[DFT (PBEsol)] Sr5S4Te (space group I4/m): volume = 28.5 Å³ per atom
[MACE-MPA-0 (machine-learned potential)] Hf-Nb-Zn compound HfNb3Zn4 (space group I4/mmm): volume = 16.5 Å³ per atom
[r2SCAN meta-GGA] tetragonal MnN, under biaxial strain of +0.8% in the (001) plane: volume = 9.3 Å³ per atom
[PET-OMat-S+D3(BJ) (machine-learned potential)] MgZn2O3 (magnesium zinc oxide) (space group P3m1): volume = 12.1 Å³ per atom
[PET-OMat-S (machine-learned potential)] Ba2AlTaO6 (barium aluminum tantalum oxide) (space group Fm-3m), under 5 GPa pressure: volume = 12.7 Å³ per atom
[DFT-LDA] rhombohedral graphite (C) (space group R-3m), -1% uniaxial strain along [11-20]: volume = 8.5 Å³ per atom [measured: unstrained C (R-3m): volume = 8.74 Å³/atom (diffraction)]
[PET-OMat-S (machine-learned potential)] Hf-Zn compound Hf5Zn (space group P4/mmm): volume = 21.1 Å³ per atom
[MS1] Al-Pt-Cu compound AlPtCu4 (space group F-43m): volume = 12.4 Å³ per atom
[r2SCAN+D3(BJ)-ATM] KHCl2 (space group C2/c): volume = 25.9 Å³ per atom
[PET-OMat-S (machine-learned potential)] cubic CdS (space group F-43m), uniaxial strain ∥ [111]: +2.4%: volume = 26.4 Å³ per atom [measured: unstrained CdS (F-43m): volume = 24.81 Å³/atom (diffraction)]
[PET-MAD-S 1.6 (machine-learned potential)] Li3BrI2 (space group I4/mmm): volume = 25.0 Å³ per atom
[r2SCAN meta-GGA] Sc-Co-Al-Sn compound Sc3CoAl3Sn2 (space group P-62m): volume = 19.0 Å³ per atom
[r2SCAN meta-GGA] PbSnSSe (space group P2/m), under biaxial strain of -1.6% in the (010) plane: volume = 26.5 Å³ per atom
[MACE-MPA-0 (machine-learned potential)] W-Ni-Pt compound W2NiPt (space group Pmmm): volume = 14.5 Å³ per atom
[r2SCAN meta-GGA] LiAg2NbSe4 (lithium silver niobium selenide) (space group P-42m): volume = 29.9 Å³ per atom
[TPSS] Ir-Li-In compound IrLiIn2 (space group Fm-3m): volume = 17.1 Å³ per atom [measured: volume = 16.88 Å³/atom (diffraction)]